PBEsol+U, on the crystal relaxed again in that, with a U of 3.32 eV on Co gives perovskite KCoF₃ a highest vibrational frequency at Γ including longitudinal-transverse optical splitting of 524 cm⁻¹.
SCAN predicts that BaMn₂P₂ (I4/mmm, #139) has a lattice parameter along the a axis of 4.017 Å and a lattice constant c of 13.040 Å. When it is measured, a = 4.037, c = 13.061 Å.
r²SCAN0 gives layered perovskite Sr₂TiO₄ an optical dielectric constant of 3.99. As measured, Sr2TiO4 (I4/mmm) has an electronic permittivity of 4.5 (powder, infrared reflectivity fit).
PBE+D3 predicts that corundum-type Mg₄Ta₂O₉ (P3̄c1, #165) (remark: without LO-TO splitting) has a highest optical phonon frequency at Γ of 800 cm⁻¹. When Mg4Ta2O9 (P-3c1) is measured, the highest zone-centre phonon is 823 cm⁻¹ (powder, 84 K, Raman scattering).
HSE06+D3 predicts that SbSeI (Pnma, #62) (remark: the highest of several in any direction) has an ω_LO(Γ) of 231 cm⁻¹.
r²SCAN0 predicts that Nb₂AlC MAX phase (P6₃/mmc, #194) (remark: the same as without the splitting, since it is a metal in r²SCAN0) has a highest vibrational frequency at Γ including longitudinal-transverse optical splitting of 661 cm⁻¹.
r²SCAN-L gives Heusler Ni₂HfAl a lattice parameter along the a axis of 6.062 Å. When it is measured, a = 6.081 Å (Cu2MnAl type).
LAK gives LuAg2 (I4/mmm) a lattice parameter along the a axis of 3.713 Å and a lattice constant c of 9.420 Å. As measured, it has a = 3.628, c = 9.113 Å (MoSi2 type).
rev-vdW-DF2 predicts that tetragonal Mn₂Sb (P4/nmm, #129) has a local spin moment on Mn of 3.18 μB. In experiments on it, the ordered moment is 3.87 μB (Cu2Sb type, for Mn, M(II) site).
GGA-PBE predicts that Heusler Co₂MnSn has a formation enthalpy of -0.08 eV/atom. In the lab, Co2MnSn (Fm-3m) shows a formation enthalpy of -62.41 kJ/mol (powder, 298 K, high-temperature direct synthesis calorimetry).
r²SCAN, Reuss's bound, as under hydrostatic pressure gives zircon-type HoPO₄ a compression modulus of 152 GPa. Experimentally, it has a bulk modulus of 152 GPa (zircon, single crystal, 300 K, high-pressure single-crystal XRD).
MS2 gives CdCl2-type NiI2 (R-3m) a theoretical E_g^dir of 1.50 eV. In the lab, NiI2 (P-3m1) shows a band gap of 1.65 eV (film, 1 layer, 5 K, scanning tunnelling spectroscopy).
r²SCAN+D3 gives GdVO4 (I41/amd) a compression modulus of 138 GPa. Experimentally, it has a bulk modulus of 114.6 GPa (powder, ultrasonic measurements).
G₀W₀@HSE06 gives K₂PdSe₁₀ (Pbam, #55) (on the r2SCAN+rVV10 structure) a theoretical E_g^dir of 2.05 eV.
r²SCANh gives Tm₂CdS₄ thiospinel (on the r2SCAN structure) (remark: 4f levels left out) a theoretical E_g of 2.20 eV. As measured, Tm2CdS4 (Fd-3m) has a band gap of 2.4 eV (spinel).
LC-ωPBE predicts that antifluorite K₂S (on the r2SCAN+rVV10 structure) has a theoretical E_g^dir of 8.45 eV.
r²SCAN0 gives thortveitite-type Mn2P2O7 (C2/m) a local spin moment on Mn of 4.29 μB.
r²SCAN0 predicts that rutile NiF₂ (P4₂/mnm, #136) has a compression modulus of 131 GPa. Measurements on NiF2 (P42/mnm) find a bulk modulus of 119 GPa.
BLYP predicts that Gd₄GaSbS₉ (Aea2, #41) has a formation enthalpy of -1.59 eV/atom.
MS2 gives full-Heusler Co₂FeGa a lattice parameter along the a axis of 5.657 Å. In experiments on Co2FeGa (Fm-3m), a = 5.737 Å.
r²SCAN, harmonic gives chalcopyrite CuFeS₂ (remark: with Born charges and ε∞ in PBEsol+U) a highest vibrational frequency at Γ including longitudinal-transverse optical splitting of 380 cm⁻¹.
LC-ωPBE gives Rb2Zn3(SeO3)4 (P21/c) (on the r2SCAN structure) a theoretical E_g^dir of 11.13 eV.
MS2 gives natalyite (NaVSi₂O₆) a lattice parameter along the a axis of 9.671 Å, a b lattice parameter of 8.699 Å, a lattice constant c of 5.298 Å and an angle between the a and c axes of 107.03 degrees. In experiments on it, a = 9.634, b = 8.741, c = 5.296 Å (on the paper's own axes).
LAK gives LBO (LiB₃O₅) a theoretical E_g^dir of 7.11 eV. In the lab, it shows a band gap of 7.78 eV (298 K, direct).
CAM-B3LYP gives alpha-Sb₂Te₃ (on the r2SCAN+rVV10 structure) a theoretical E_g^dir of 2.26 eV.
BLYP gives alpha-quartz GeO₂ (P3₁21, #152) a lattice parameter along the a axis of 5.173 Å and a lattice constant c of 5.822 Å. When it is measured, a = 4.987, c = 5.652 Å (α-quartz type, 299 K).
MS2 predicts that hcp Y has a single-crystal elastic constant C33 of 82.4 GPa, a single-crystal elastic constant C44 of 30.3 GPa and a single-crystal elastic constant C66 of 28.1 GPa. In the lab, it shows a C33 of 76.9 GPa (hexagonal, single crystal, 298 K, adiabatic), a C44 of 24.31 GPa (hcp, single crystal, 300 K) and a C66 of 24.7 GPa (hcp, 300 K).
G₀W₀@PBE predicts that ZnAl₂O₄ spinel (on the r2SCAN structure) has a theoretical E_g of 6.83 eV.
rev-vdW-DF2 predicts that Ba2V4Te3O18 (C2/c) has a cell volume per atom of 15.1 Å^3/atom. Experimentally, Ba2V4Te3O18 (C2/c) has a volume of 15.09 Å³/atom (293 K, diffraction).
LAK gives La₃S₄ (I4̄3d, #220) a lattice parameter along the a axis of 8.888 Å. In experiments on La3S4 (I-43d), a = 8.73 Å.
HSEsol predicts that tetragonal Na₃PS₄ (remark: the highest of several in any direction) has an ω_LO(Γ) of 585 cm⁻¹.
BEEF-vdW predicts that Pd₂Al (Pnma, #62) has a cell volume per atom of 15.0 Å^3/atom.